## monoclinic zirconia [P2<sub>1</sub>/c, No. 14]
HSE06 results
volume: 11.7 A^3/atom
measured: volume = 11.70 Å³/atom (diffraction)

## monoclinic Ta<sub>2</sub>MoS<sub>5</sub>Se [Cm, No. 8], +4.5% [100]/[010] shear strain
HSE06+D3(BJ) results
computed band gap: 0.00 eV

## trigonal Re<sub>2</sub>Se<sub>3</sub>Te [P3m1, No. 156]
r²SCAN+rVV10 results
density: 9.283 g cm⁻³
average distance from each atom to its closest neighbor: 2.543 Å
cell length a: 3.438 Å
lattice parameter c: 12.88 Å
mean bond length between the Re site and its 6 nearest neighbours: 2.561 Å

## monoclinic SbS<sub>2</sub> [C2/m, No. 12]
HSE06+D3 results
computed band gap: 1.81 eV

## orthorhombic strontium hafnium sulfide (Sr<sub>2</sub>HfS<sub>4</sub>) [Pbam, No. 55]
DD-RSH-CAM results
computed minimum vertical band gap: 2.780 eV

## tetragonal lead zinc telluride (PbZn<sub>4</sub>Te<sub>5</sub>) [I-4m2, No. 119]
PET-OMat-S (machine-learned potential) results
elastic tensor component C<sub>11</sub>: 60.95 GPa
elastic tensor component C<sub>12</sub>: 18.26 GPa
elastic tensor component C<sub>13</sub>: 30.90 GPa
elastic tensor component C<sub>33</sub>: 57.86 GPa
elastic tensor component C<sub>44</sub>: -147.4 GPa

## SrMgO4 [C2], +1.5% biaxial strain in the (100) plane
GGA-PBEsol results
volume: 12.3 A^3/atom

## tetragonal Ta<sub>4</sub>VWMn<sub>2</sub> intermetallic [P4/mmm, No. 123], +3% (001) biaxial strain
r²SCAN results
cell length a: 3.205 Å
lattice parameter c: 12.32 Å
density: 14.02 g cm⁻³
average distance from each atom to its closest neighbor: 2.725 Å
distance from manganese to the closest atom in its first coordination shell: 2.707 Å
maximum distance from Mn to its first-shell neighbors: 2.716 Å

## trigonal Pd<sub>2</sub>Zn<sub>3</sub> intermetallic [P-3m1, No. 164]
MACE-MPA-0 (machine-learned potential) results
B<sub>0</sub>: 92 GPa

## Au9Zn2Cu [Cmmm]
SevenNet-l3i5 (machine-learned potential) results
ΔH<sub>f</sub>: -0.10 eV/atom

## trigonal Cd<sub>3</sub>ZnS<sub>3</sub>Te [P3m1, No. 156], uniaxial strain ε = +2% along [11-20]
Stillinger-Weber (force field) results
E(ε) − E(0): 2.802 meV atom⁻¹
uniaxial normal stress (compression negative): 1.719 GPa

## monoclinic Ag<sub>4</sub>CuAl<sub>3</sub> intermetallic [P2/m, No. 10]
GGA-PBEsol results
average DOS within approximately ±0.2 eV of the Fermi level: 0.252 states/eV per atom

## monoclinic Ge<sub>3</sub>Si<sub>4</sub>C<sub>3</sub> [Cm, No. 8]
r²SCAN results
cell length a: 18.37 Å
b: 3.350 Å
lattice parameter c: 4.805 Å
density: 4.258 g cm⁻³
average distance from each atom to its closest neighbor: 2.014 Å
cell angle beta (conventional cell): 105.0 degrees

## monoclinic NbTe2 [C2/m], +3% biaxial strain in the (010) plane
GGA-PBEsol results
volume: 26.2 A^3/atom
measured: unstrained NbTe2 (C2/m): volume = 26.20 Å³/atom (diffraction)

## Nb2RhCu3Al2 [P3m1], on the lattice of Hf2RhCu3Al2
HSE06 results
average DOS within approximately ±0.2 eV of the Fermi level: 0.395 states/eV per atom

## orthorhombic Fe<sub>5</sub>Al<sub>3</sub> intermetallic [Cmmm, No. 65]
GGA-PBEsol results
magnetic moment per atom: 0.42 μB/atom